DFT results

At the PBE level, α-Ta2C [P-3m1] (+2% uniaxial strain along [0001]) (remark: doubtful) shows a mean Fermi velocity of 3.937 10⁵ m/s.
Experimentally, unstrained Mg2Sn (Fm-3m) has a volume of 25.80 Å³/atom (diffraction). At the PET-MAD-S 1.6 (machine-learned potential) level, antifluorite magnesium stannide (-1.5% equibiaxial strain in (001)) shows a volume of 25 Å³/atom.
According to PBEsol, cubic YAg$_{2}$In [Fm-3m] has a bulk modulus of 90 GPa.
At the LDA level, CsCl-type YAg (in the YIn lattice) shows a density of states within about 0.2 eV of the Fermi level of 0.663 states/eV per atom and a mean Fermi velocity of 5.344 10⁵ m/s.